Calculated properties

PBEsol run on BSiSbN4 [R3], on the lattice of BSiPN4 (remark: doubtful: two programs disagree under PBEsol) finished: calculated VBM–CBM gap = 3.55 eV
DD-RSH-CAM run on GaScSb2S6 [Pm] finished: calculated VBM–CBM gap = 1.58 eV
evGW@r2SCAN run on OsRuSb4 [P2/m] finished: calculated VBM–CBM gap = 0.74 eV
LDA run on Au3Ag4 [Immm] finished: calculated VBM–CBM gap = 0.00 eV
r2SCAN run on Sn2ZnY [P4/nmm], +0.5% biaxial strain in the (001) plane finished: calculated VBM–CBM gap = 0.00 eV
HSE06 run on wurtzite MgS, started as wurtzite finished: calculated VBM–CBM gap = 4.56 eV
r2SCAN+rVV10 run on ScLaO3 [P63/mmc] finished: calculated VBM–CBM gap = 3.70 eV; vs expt.: ScLaO3 (Pnma): band gap 6.0 eV (onset of optical conductivity)
r2SCAN run on Pd2WTi3 [Cmmm], at 1.5 GPa finished: calculated VBM–CBM gap = 0.00 eV
HSE06 run on In4Cu2SbPS4 [C222] finished: calculated VBM–CBM gap = 0.60 eV
r2SCAN+D4 run on K2CdThTe3S [Pm] finished: calculated VBM–CBM gap = 1.73 eV
DD-r2SCANH run on CuS2Cl [C2221] finished: calculated VBM–CBM gap = 1.64 eV
HSE06 run on Mg2PtSrSi [I4mm] finished: calculated VBM–CBM gap = 0.00 eV